pyrochlore Y2Mo2O7: theory against experiment

### Lattice constant a
| source | value | notes |
|---|---|---|
| PBEsol | 10.21 Å | calculated |
| r2SCAN | 10.28 Å | calculated |
| experiment | 10.23 Å | diffraction |
| experiment | 10.2 Å | pyrochlore, polycrystal, approximate |

### Volume
| source | value | notes |
|---|---|---|
| SevenNet-l3i5 (machine-learned potential) | 12.86 Å³/atom | calculated |
| MACE-MPA-0 (machine-learned potential) | 12.77 Å³/atom | calculated |
| r2SCAN | 12.31 Å³/atom | calculated |
| HSE06 | 12.23 Å³/atom | calculated |
| PET-OMat-S (machine-learned potential) | 12.74 Å³/atom | calculated |
| PBEsol | 12.1 Å³/atom | calculated |
| r2SCANh | 12.25 Å³/atom | calculated |
| experiment | 12.17 Å³/atom | diffraction |